First-principles data

formula	space group	method	remark	result	lab value
MoTiN	Pmn2$_{1}$	r2SCAN	-	electronic DOS in a window of about ±0.2 eV centered on the Fermi energy 0.514 states/eV per atom	-
LaBiAl$_{2}$O$_{6}$	P4/mmm	PBE	-	volume per atom 11 Å³ per atom	-
SbGa$_{3}$Al$_{2}$N$_{6}$	Cm	PBE	-	average of the 4 shortest interatomic distances from the Sb site 2.252 Å	-
Sc$_{6}$Se$_{2}$Te$_{7}$	C2/m	r2SCAN+rVV10	doubtful: it includes the strain energy of another functional's geometry	ΔH$_{f}$ -1.5 eV per atom	-
Ga$_{3}$Al$_{3}$N$_{5}$As	Cm	PET-OMAD-S (machine-learned potential)	-	lowest ω$_{opt}$(Γ) (< 0 if imaginary) 97.76 cm-1	-
Ru$_{2}$Pd$_{5}$Ge$_{2}$Si$_{2}$	P3m1	PBEsol	-	volumetric mass density 9.469 g/cm³; mean distance to the closest neighbouring atom 2.478 Å; a-axis length 4.112 Å; c lattice constant 11.20 Å; average distance from the Pd site to its first coordination shell 2.766 Å	-
L10 iron platinum	-	SevenNet-0 (machine-learned potential)	-	ΔH$_{f}$ -0.2 eV per atom	formation enthalpy = -45.9 kJ/mol (give or take 0.02)
alpha-aluminium arsenate	-	PBE+D3(BJ)	-	calculated bandgap energy 3.7 eV	-